Computed values

La3PbN (space group Pm-3m), at 1 GPa by DFT-LDA => density of states within about 0.2 eV of the Fermi level 0.592 states/eV per atom
R8 Si, +1% uniaxial strain along [0001] by DFT (PBE) => volume 18.4 Å³ per atom [observed: unstrained Si (Fd-3m): volume = 20.02 Å³/atom (diffraction)]
NbMoCo2 (space group Cmmm) by DFT (PBEsol) => density of states within about 0.2 eV of the Fermi level 0.925 states/eV per atom, mean Fermi velocity 4.119 10⁵ m/s
Hf2GeSiO8 (space group Pm) by DFT (PBEsol) => mean distance from the Hf site to its 6 nearest neighbours 2.051 Å
14H-SiC, -1.2% biaxial strain in the (0001) plane by PET-MAD-S 1.6 (machine-learned potential) => energy relative to the unstrained cell 5.344 meV/atom, mean in-plane stress, positive in tension -6.979 GPa
AuCu3O2 (space group R-3m) by SevenNet-l3i5 (machine-learned potential) => volume 14.0 Å³ per atom
In3AlSbAs3 (space group P3m1) by HSE03 => computed band gap 0.00 eV
LuYAl2O6 (space group Imm2), on the lattice of LaYAl2O6 by hybrid DFT (HSE06) => computed smallest direct gap 5.910 eV
gamma-TiCu (space group P4/nmm) by DFT (PBE) => density of states within about 0.2 eV of the Fermi level 0.617 states/eV per atom, mean Fermi velocity 3.643 10⁵ m/s, energy relative to the CuPt type structure -247.1 meV/atom
MoReS3Te (space group P3m1), -1.5% biaxial strain in the (0001) plane by PBE+D3(BJ) => strain normal to the (0001) plane 0.829 %
scacchite (MnCl2) (space group R-3m) by rev-vdW-DF2 (remark: not the ground state) => lattice constant a 3.661 Å, lattice constant c 17.39 Å, density 3.106 g/cm³, mean distance to the nearest neighbour 2.530 Å, shortest distance from Mn to another atom 2.530 Å [observed: a = 3.686 Å (CdCl2 type), density = 2.98 g/cm³ (scacchite, specific gravity)]
Ag6AsPS6 (space group R3), +2.4% uniaxial strain along [0001], other dimensions held by DFT (r2SCAN) => mean electron mass 0.48 electron masses